Calculated properties

According to CHGNet 0.3.0 (machine-learned potential), Ba2Sb2O5 in P21/c (-1% biaxial strain in the (001) plane) has a cell volume per atom of 19.0 Å3/atom.
According to revTPSS, anti-CdI2-type ditungsten carbide has an E_f of -0.01 eV atom⁻¹. In experiments on it, the formation enthalpy is -26.4 kJ/mol, or -0.0912 eV/atom (298 K).
According to r²SCAN+D3(BJ), Sn2CuAu in P-3m1 (uniaxially strained by +2.4% along [0001]) has a density of states N(E) averaged over approximately E_F ± 0.2 eV of 0.309 states/eV per atom and a ⟨v_F⟩ of 11.99 10⁵ m/s.
According to PET-OMAD-S (machine-learned potential), AlGa2YN4 in P3m1 (remark: without LO-TO splitting) has a highest-frequency Γ mode without LO–TO splitting of 730 cm^-1.
According to HSE06@PBE, a 2D sheet of Al2Bi2As3Br3 (remark: doubtful) has a conduction band minimum below the vacuum level of 4.00 eV.
According to PBEsol, K2PdBr4 (potassium tetrabromopalladate(II)) in P4/mmm has a unit-cell parameter a of 7.342 Å, a lattice parameter c of 4.298 Å, a ρ of 3.614 g/cm3 and an avg. NN distance r_NN of 2.702 Å. In experiments on it, a = 7.403, c = 4.293 Å and the density is 3.559 g/cm³.
According to PW91, SnSi5C6 in P3m1 (under 6 GPa pressure) has an effective mass of electrons of 0.42 m0.
At the HSE06 level, ordered In0.5Ga0.5N in R3m shows a calculated band gap E_g of 1.09 eV. When In0.5Ga0.5N (alloy, wurtzite, P63mc) is measured, the band gap is 1.75 eV (film, 295 K, optical absorption).
At the HSE06 level, HfZrCl8 in P2 shows a calculated band gap E_g of 4.89 eV.
At the HSE06 level, In2GaN3 in Cmcm shows a calculated minimum vertical band gap of 1.225 eV.
According to PET-MAD-S 1.6 (machine-learned potential), Ca2AsCl in P3m1 has an isotropic shear modulus μ (Hill approximation) of 9.66 GPa, a Hill Young's modulus E_H of 26.59 GPa, a C11 of 62.43 GPa, a C12 of 22.19 GPa, a C13 of 22.58 GPa and a C33 of 64.68 GPa.
According to MACE-MPA-0 (machine-learned potential), Ba3SeTe2 in P-6m2 (on the lattice of Pb3SeTe2) has an isotropic shear modulus μ (Hill approximation) of 24.48 GPa, a Hill Young's modulus E_H of 65.87 GPa, a C11 of 85.21 GPa, a C12 of 60.29 GPa, a C13 of 60.35 GPa and a C33 of 111.7 GPa.
At the PBEsol level, Mg2SiO4 in Fd-3m (+1.8% shear strain between [001] and [110]) shows a calculated minimum vertical band gap of 4.641 eV. In the lab, unstrained Mg2SiO4 (forsterite, Pnma) shows a band gap of 8.8 eV (298 K, approximate value).
According to PBEsol, CrSi2 (chromium disilicide) in Fm-3m has a cell volume per atom of 14.6 Å3/atom. Measurements on CrSi2 (P6422) find a volume of 12.02 Å³/atom (diffraction).
At the LDA level, Hf2ScKO6 in Amm2 (under 15 GPa pressure) shows a calculated band gap E_g of 3.46 eV.
According to PBE, Pb2MnO4 in Fmmm has a magnetization M of 0.00 Bohr magnetons per atom.
At the MACE-MPA-0 (machine-learned potential) level, RuTiPb2O6 in I4/m (remark: without LO-TO splitting) shows a highest-frequency Γ mode without LO–TO splitting of 705 cm^-1.
According to PBEsol, Li2F3 in R-3c has an E_f of -2.19 eV atom⁻¹.
At the rev-vdW-DF2 level, orthorhombic tin selenide in Pnma shows a ρ of 6.013 g/cm3, an avg. NN distance r_NN of 2.775 Å, a unit-cell parameter a of 11.71 Å, a b lattice parameter of 4.210 Å, a lattice parameter c of 4.427 Å and an average distance from the Se site to its 3 nearest neighbors of 2.817 Å. Measurements on SnSe (Pnma) find a density of 6.174 g/cm³ (orthorhombic) and a = 11.5, b = 4.1, c = 4.4 Å (orthorhombic, Pnma setting, powder X-ray diffraction, on the paper's own axes).
According to PBEsol, ordered In0.25Ga0.5Al0.25P in Pm (+0.5% isotropic strain within the (010) plane) has a cell volume per atom of 21.9 Å3/atom.
At the PBE+rVV10L level, In2GeSiO7 in Cm (-3% biaxial (001) strain at constant perpendicular cell length) shows a calculated minimum vertical band gap of 3.056 eV.
According to PET-OMat-S (machine-learned potential), Al8AgCuNi2Pt4 in Imm2 (+2% isotropic strain within the (001) plane) has a strain energy of 4.451 meV/atom and an average in-plane stress (σ_xx + σ_yy)/2 (tensile > 0) of 2.596 GPa.
At the PBE level, Al2K2SO3 in R-3m shows an effective mass of electrons of 0.41 m0.
According to PBEsol, a 2D sheet of MgAl2H8 (magnesium alanate) has a conduction band minimum below the vacuum level of 3.25 eV.
According to r²SCAN+rVV10, AlGa2As3 in P3m1 (-1.5% isotropic strain within the (0001) plane) has a cell volume per atom of 22.1 Å3/atom.
According to PBE, PbLi2O2 in C2/c has an average distance from the Li site to its 2 nearest neighbors of 1.859 Å.
At the PBEsol level, alpha-PbF2 in Pnma (-1% biaxial strain in the (010) plane) shows a unit-cell parameter a of 6.344 Å, a b lattice parameter of 3.898 Å, a lattice parameter c of 7.587 Å, a ρ of 8.681 g/cm3, an avg. NN distance r_NN of 2.424 Å and a shortest bond length from Pb to its first coordination sphere of 2.411 Å. Experiment gives PbF2 (cotunnite (alpha), Pnma) a = 6.447, b = 3.902, c = 7.651 Å (powder, 300 K, Pnma setting, x-ray diffraction, on the paper's own axes). Experiment gives unstrained PbF2 (orthorhombic, Pnma) a density of 8.44 g/cm³ (298 K).
According to PBEsol, ordered Ga0.25Al0.75Sb in Pmm2 (remark: doubtful: the k-mesh, or the interpolation on it, may be too coarse) has a density of states N(E) averaged over approximately E_F ± 0.2 eV of 0.613 states/eV per atom.
According to WC, AlGaNSb in Pmm2 (remark: doubtful: it includes the strain energy of another functional's geometry) has an E_f of -0.24 eV atom⁻¹.
According to r2SCAN, MnBi2O2F5 in P-1 has a max. atomic spin moment m_s of 3.740 Bohr magnetons.
According to CHGNet 0.3.0 (machine-learned potential), ordered LiTa0.5Nb0.5O3 in R3 (+1% isotropic strain within the (0001) plane) has a cell volume per atom of 11.2 Å3/atom.
According to r2SCAN, ordered Cd0.75Zn0.25Te0.5Se0.5 in Amm2 (uniaxially strained by -2.4% along [001]) has a calculated band gap E_g of 0.96 eV.